Simulation summary

La2PdAu3Zn4 [P-4m2, tetragonal] by DFT-r2SCAN → real part of the dielectric function at 633 nm -8.0, imaginary dielectric function ε_2(633 nm) 11
Co4AuSe8 [F-43m, cubic] by DFT-r2SCAN → average Bader charge of Co 0.55 e, average Bader charge of Au 0.05 e, average Bader charge of Se -0.28 e
YbAu3Al7 [R-3c] by DFT-r2SCAN → volume 17.9 Å³ per atom; vs experiment: volume = 17.85 Å³/atom (diffraction)
Np(PO4)F [P2_1/c, monoclinic] by DFT-r2SCAN → energy separation to the next valence band of the same spin 0.00 eV
La5Rh2Sn [I4/mcm, tetragonal] by DFT-r2SCAN → enthalpy of formation -0.72 eV atom⁻¹
InNpBr4 [C2/c] by r2SCAN+rVV10 → net magnetization 0.22 T
NiSc2GeO6 [R3, rhombohedral] by DFT-HSE06 → max. abs. magnetic moment per Ni atom (within atomic spheres) 1.71 Bohr magnetons
Ca2Fe3O8 [P-1, triclinic] by r2SCAN+U → elastic tensor component C24 -12.5 GPa, elastic tensor component C25 12.8 GPa, elastic tensor component C26 19.1 GPa, elastic tensor component C34 -15.2 GPa, elastic tensor component C35 -0.5 GPa, elastic tensor component C36 0.5 GPa
LaFeO4 [I4_1/amd, tetragonal] by r2SCAN+U → electric field gradient V_zz at O 9.18 ×10²¹ V/m², EFG asymmetry parameter η at the O site 0.36, magnitude of the O quadrupole coupling constant 5.68 MHz, O NQR frequency ν_NQR (highest line) 1.66 MHz
Ba2MgH6 [P-3m1, trigonal] by r2SCAN with spin–orbit coupling → r2SCAN gap with SOC 3.43 eV
Ca6AuIn3 [P2_1/m, monoclinic] by DFT-r2SCAN → unscreened plasma frequency 1.44 eV, square root of the mean-square Fermi velocity 2.53 ×10⁵ m/s, λ × ρ_0 64.8 ×10⁻¹⁶ Ω m², lowest plasma frequency ω_p 1.09 eV, max. plasma freq. 1.89 eV, resistivity scaling figure of merit ρλ for the best axis 39.8 ×10⁻¹⁶ Ω m²
ordered Hf1.5Zr0.5Si [Fmm2, orthorhombic] by DFT-r2SCAN → Si–Si nearest-neighbor distance 2.60 angstrom, shortest Hf–Si bond length 2.79 angstrom, shortest Zr–Si bond length 2.81 angstrom